compound; symmetry; system; method; remark; result; expt.
cubic perovskite BaTiO3; -; -; DFT-r2SCAN; -; average volume per atom 13 Å3/atom; volume = 12.86 Å³/atom (diffraction)
CsKBiF6; P3m1; -; DFT-PBEsol; -; average volume per atom 19 Å3/atom; -
Cd2ZnSeSTe; Imm2; -; GW (G0W0@r2SCAN); -; calculated energy band gap 1.5 eV; -
Cs2MgPbTe4; I-42m; -; evGW@r2SCAN; -; calculated energy band gap 1.6 eV; -
MgV2O6; C2/m; uniaxial [100] strain of -1.2%; evGW0@r2SCAN; doubtful: a label or description may not fit the structure that was computed; calculated direct band gap 5.559 eV; -
Ge5SSe3Te; R3m; at 6 GPa; DFT-r2SCAN; without LO-TO splitting; highest phonon wavenumber at q = 0 (without LO–TO splitting) 258 cm-1; -
In2Ga6Se7S; P3m1; +1% biaxial strain in the (0001) plane; r2SCAN+D3(BJ); without LO-TO splitting; highest phonon wavenumber at q = 0 (without LO–TO splitting) 312 cm-1; -
Ca4SnAs7; Cm; -; DFT-r2SCAN; -; "ρ 4.705 g/cm3; mean nearest-neighbour distance 2.704 Å; unit cell dimension a 8.896 Å; unit cell dimension b 7.686 Å; unit-cell parameter c 8.615 Å; lattice angle β of the conventional cell 105.7 °"; -
AuAg4; I4/m; -; DFT-PBEsol; -; "density of states N(E) averaged over approximately EF ± 0.2 eV 0.261 states/eV per atom; G_VRH 36.02 GPa; Young's modulus (Voigt–Reuss–Hill average) 98.90 GPa; second-order elastic constant C11 170.3 GPa; second-order elastic constant C12 104.8 GPa; second-order elastic constant C13 115.0 GPa"; -
Ir7Rh2; P-31m; -; DFT-r2SCAN; -; average volume per atom 14 Å3/atom; -
TaTiMo4; P-3m1; -; PET-OMat-S (machine-learned potential); -; average volume per atom 16 Å3/atom; -
ordered ZrTaSi0.5Ge0.5; Imma; (001) biaxial strain, ε = -1%; DFT-r2SCAN; without LO-TO splitting; highest phonon wavenumber at q = 0 (without LO–TO splitting) 349 cm-1; -